DFT results

Compound & Symmetry & System & Theory & Remark & Result & lab value \\
\hline
Mg3CdS4 & R-3m & - & DFT (r2SCAN) & - & lowest optical phonon at the zone centre (negative if imaginary) 82.44 cm⁻¹; mean electronic relative permittivity 5.473; long-wavelength refractive index (mean over directions) 2.339; birefringence (extraordinary less ordinary index) -0.002 & - \\
Cu$_2$Ti$_3$ & I4/mmm, no. 139 & - & PET-OMAD-S (machine-learned potential) & - & bulk modulus 122 GPa & - \\
SnBa$_4$GeSeS$_7$ & P1, no. 1 & - & hybrid DFT (HSE06) & - & bulk modulus 24 GPa & - \\
InNiPdAl & F$\bar{4}$3m, no. 216 & - & DFT (r2SCAN) & - & volume 14.8 Å³ per atom & - \\
AuPS2 & Cm & - & DFT (LDA) & without LO-TO splitting & top optical phonon 632 cm⁻¹ & - \\
GaHg$_2$AgO$_4$ & I$\bar{4}$2m, no. 121 & - & MS1 & - & volume 15.9 Å³ per atom & - \\
IrMoTa$_2$ & P4/mmm, no. 123 & - & vdW-DF-cx & - & density of states within about 0.2 eV of the Fermi level 0.627 states/eV per atom; mean Fermi velocity 4.697 10⁵ m/s & - \\
ZnMgSSe & Pmm2, no. 25 & +1% equibiaxial strain in (001) & LAK & - & volume 23.5 Å³ per atom & - \\
AlBAs$_2$ & P$\bar{4}$m2, no. 115 & - & hybrid DFT (HSE06) & - & calculated smallest direct gap 1.444 eV & - \\
PtRhTi$_2$ & P4/mmm, no. 123 & - & MACE-MPA-0 (machine-learned potential) & - & volume 15.3 Å³ per atom & - \\
YPd & Cmcm & - & DFT (r2SCAN) & - & density of states within about 0.2 eV of the Fermi level 0.650 states/eV per atom; mean Fermi velocity 4.851 10⁵ m/s; Drude plasma energy (mean over directions) 4.792 eV; resistivity times mean free path, ρλ (mean over directions) 12.38 10⁻¹⁶ Ω m² & - \\
OsBeSi & I4mm, no. 107 & - & DFT (r2SCAN) & - & lattice constant a 2.990 Å; lattice constant c 7.596 Å; density 11.12 g/cm³; mean distance to the nearest neighbour 2.455 Å & - \\
AlInSrTeSe$_3$ & Aem2, no. 39 & - & DFT (r2SCAN) & without LO-TO splitting & top optical phonon 371 cm⁻¹ & - \\
Zn$_5$CdS$_4$Te$_2$ & P3m1, no. 156 & - & DFT (PBEsol) & - & volume 22.9 Å³ per atom & - \\
Al$_2$GaN$_3$ & I4/mmm, no. 139 & +1.6% equibiaxial strain in (001) & DFT (PBEsol) & - & calculated band gap 2.50 eV & Al2GaN3 (alloy, P63mc): band gap = 4.87 eV (film, optical transmittance and reflectance) \\
SnSSe & I41md & +1.5% uniaxial strain along [110] & hybrid DFT (HSE06) & - & calculated band gap 1.40 eV & SnSSe (alloy, P-3m1): band gap = 1.59 eV (nanostructure, diffuse reflectance) \\
Cu$_2$NiPt & Pmm2, no. 25 & - & DFT (r2SCAN) & - & net moment 0.21 μB per atom & - \\
InNi$_6$Ta & P$\bar{6}$m2, no. 187 & - & DFT (LDA) & - & density of states within about 0.2 eV of the Fermi level 0.443 states/eV per atom & - \\
wurtzite BP & - & +1.5% equibiaxial strain in (11$\bar{2}$0) & GFN1-xTB (tight binding) & - & calculated smallest direct gap 2.456 eV & BP (F-43m): smallest direct gap = 4.25 eV (film, photo- and electroreflectance) \\
B$_4$P$_2$AsSb & Pmm2, no. 25 & at a pressure of 20 GPa & PET-OMAD-S (machine-learned potential) & - & mean lattice thermal conductivity at 300 K 200.6 W/(m K); mean lattice thermal conductivity at 300 K with a single isotope of each element 225.3 W/(m K) & - \\
W$_2$Se$_3$Te & P3m1, no. 156 & +3% equibiaxial strain in (0001), other strain components zero & r²SCAN+rVV10 & without LO-TO splitting & top optical phonon 291 cm⁻¹ & - \\
Rh & P6$_3$/mmc, no. 194 & - & LDA+SOC & - & volume 13.3 Å³ per atom & Rh (Fm-3m): volume = 13.75 Å³/atom (diffraction) \\
AgNiC$_4$N$_4$ & Cmcm, no. 63 & - & r²SCAN+rVV10 & - & energy of formation 0.50 eV per atom & - \\
CaBaSi$_4$ & I$\bar{4}$m2, no. 119 & - & DFT (PBEsol) & - & energy of formation -0.40 eV per atom & - \\
RhAg$_2$RbF$_6$ & R$\bar{3}$, no. 148 & - & rVV10 & - & mean electron mass 0.56 electron masses & - \\
CdCu$_2$GeSTe$_3$ & Cm, no. 8 & - & hybrid DFT (HSE06) & - & calculated band gap 0.84 eV & - \\
TaTiBa$_2$O$_6$ & Fm$\bar{3}$m, no. 225 & - & hybrid DFT (HSE06) & without LO-TO splitting & top optical phonon 744 cm⁻¹ & - \\
B33 HfNi & Cmcm & - & DFT (PBEsol) & - & transverse speed of sound in a polycrystal 1.651 km/s; elastic Debye temperature 222.6 K & - \\
ZrScN & P$\bar{6}$m2, no. 187 & -0.75% equibiaxial strain in (11$\bar{2}$0) & hybrid DFT (HSE06) & - & volume 15.6 Å³ per atom & - \\
NbSi$_5$C$_6$ & P3m1, no. 156 & - & PET-OMAD-S (machine-learned potential) & - & energy of formation -0.13 eV per atom & - \\
Au$_3$Y$_2$Ca & P4/mmm, no. 123 & - & rSCAN & - & energy of formation -0.89 eV per atom & - \\
TiTa2C2 & Immm & - & hybrid DFT (HSE06) & without LO-TO splitting & top optical phonon 677 cm⁻¹ & - \\